First-principles data

PBE predicts that NaLiBa2F6 in Fm-3m has a magnetic moment per atom of 0.0 μB per atom.

r2SCAN+rVV10 gives FeGa4N5 in Cmc21 an average volume per atom of 11 Å³ per atom.

r2SCAN+D4 predicts that I4O10 in P-1 has an E_f of -0.2 eV atom⁻¹. Experimentally, I2O5 (P21/c) has a formation enthalpy of -158.1 kJ/mol, or -0.2341 eV/atom.

G0W0 with the Bethe-Salpeter equation (from r2SCAN) predicts that Cs2SiH2Br4 in P4/mmm has a lowest direct excitonic transition energy from G₀W₀ and the Bethe–Salpeter equation of 5.06 eV and a calculated exciton binding energy included in the optical gap of 1.02 eV.